{"formula": "Ba2LaSbO6", "sg": "R-3", "case": "-1.5% biaxial strain in the (0001) plane", "xc": "PBEsol", "calculated band gap [eV]": 4.20}
{"formula": "Nb2Mo5", "sg": "I4/mmm", "case": "+1.6% uniaxial strain along [110]", "xc": "HSE06", "calculated band gap [eV]": 0.00}
{"formula": "In5AlP4Sb2", "sg": "Pm", "xc": "r²SCANh", "calculated band gap [eV]": 0.56}
{"formula": "TaAg2Al5", "sg": "I4/mmm", "xc": "TPSS", "calculated band gap [eV]": 0.00}
{"formula": "Sn4Se3Te", "sg": "Cmmm", "case": "+2.4% biaxial strain in the (010) plane", "xc": "mBEEF", "calculated band gap [eV]": 0.00}
{"formula": "Hg3ZnS2Se2", "sg": "Cmm2", "case": "-2% uniaxial strain along [100]", "xc": "HSE06", "calculated band gap [eV]": 0.61}
{"formula": "wolframite-type InVO4", "case": "+1.6% biaxial strain in the (001) plane", "xc": "HSE06", "calculated band gap [eV]": 3.02}
{"formula": "Co4AuSn5", "sg": "P4/mmm", "xc": "LDA", "calculated band gap [eV]": 0.00}
{"formula": "TiAg6Al5", "sg": "Cmmm", "case": "+1.5% biaxial strain in the (001) plane, other dimensions held", "xc": "r2SCAN", "calculated band gap [eV]": 0.00}
{"formula": "MoSn2S2Se4", "sg": "P3m1", "case": "at 6 GPa", "xc": "r2SCAN", "calculated band gap [eV]": 0.00}
{"formula": "CsFeF6", "sg": "R-3m", "xc": "GW (G₀W₀@r²SCAN)", "calculated band gap [eV]": 5.28}
{"formula": "Hf2NbCo9", "sg": "R-3m", "xc": "PBEsol", "calculated band gap [eV]": 0.00}
{"formula": "Nb2VNi", "sg": "Ama2", "case": "+1.6% uniaxial strain along [010]", "xc": "HSE06", "calculated band gap [eV]": 0.00}
{"formula": "beta-SnS", "sg": "Cmcm", "case": "-1.6% uniaxial strain along [010]", "measured": "unstrained SnS (Pnma): band gap = 1.01 eV (powder, diffuse reflectance spectroscopy)", "xc": "r²SCAN+rVV10", "calculated band gap [eV]": 0.37}
{"formula": "FeCoNi2", "sg": "I4/mmm", "case": "+2.4% biaxial strain in the (001) plane", "xc": "PBEsol", "calculated band gap [eV]": 0.00}
{"formula": "Au2CuIn", "sg": "I-4m2", "xc": "r²SCAN+SOC", "calculated band gap [eV]": 0.00}
{"formula": "GeAs2Te4", "sg": "R-3m", "case": "R-3m order with 20% unlike pairs", "xc": "HSE06", "calculated band gap [eV]": 0.00}
{"formula": "TiSiO4", "sg": "I41/a", "case": "+4.5% uniaxial strain along [110], other dimensions held", "xc": "GW (G₀W₀@r²SCAN)", "calculated band gap [eV]": 3.81}
{"formula": "YNiAu4", "sg": "F-43m", "case": "on the lattice of YPdAu4", "xc": "PBEsol", "calculated band gap [eV]": 0.00}
{"formula": "C11H15CuCl2N2O2", "sg": "P1", "case": "at 1 GPa", "xc": "mTASK", "calculated band gap [eV]": 0.90}
{"formula": "Sc2In3AlN6", "sg": "P3m1", "xc": "N12", "calculated band gap [eV]": 0.97}
{"formula": "SrBi2O4", "sg": "C2/m", "case": "at 1 GPa", "xc": "HSE06+D3(BJ)", "calculated band gap [eV]": 3.61}
{"formula": "K3VTe4", "sg": "I-43m", "xc": "GW (G₀W₀@r²SCAN)", "calculated band gap [eV]": 1.95}
{"formula": "TiPtAl2", "sg": "P21/m", "xc": "HSE06", "calculated band gap [eV]": 0.00}
{"formula": "211 MAX phase V2AlC", "case": "+2.25% biaxial strain in the (10-10) plane", "measured": "unstrained V2AlC (MAX phase, P63/mmc): band gap = 0 eV (a metal, no gap)", "xc": "vdW-DF3-opt1", "calculated band gap [eV]": 0.00}
{"formula": "NaSnBr3", "sg": "P21", "xc": "GW (G₀W₀@r²SCAN)", "calculated band gap [eV]": 3.69}
{"formula": "Si3GeC4", "sg": "Cm", "case": "Cm order with 42% unlike pairs", "xc": "HSE06", "calculated band gap [eV]": 2.94}
{"formula": "Fe3Ir2Ni5", "sg": "P3m1", "xc": "PBEsol+DMFT", "calculated band gap [eV]": 0.00}
{"formula": "Co2NiAgAl4", "sg": "Pmm2", "xc": "HISS", "calculated band gap [eV]": 0.00}
{"formula": "PbZnSe2", "sg": "R-3m", "case": "at 1.5 GPa", "xc": "PBEsol", "calculated band gap [eV]": 0.00}
{"formula": "Al3B4N6As", "sg": "R3m", "case": "+1.6% biaxial strain in the (0001) plane, other dimensions held", "xc": "TPSS", "calculated band gap [eV]": 0.00}
{"formula": "δ-GaSe", "sg": "P63mc", "case": "+4.5% shear strain between [1-100] and [11-20]", "measured": "GaSe (P63mc): band gap = 2.3 eV (film, 3 layers, 77 K, scanning tunnelling spectroscopy)", "xc": "HSE06+D3(BJ)", "calculated band gap [eV]": 1.72}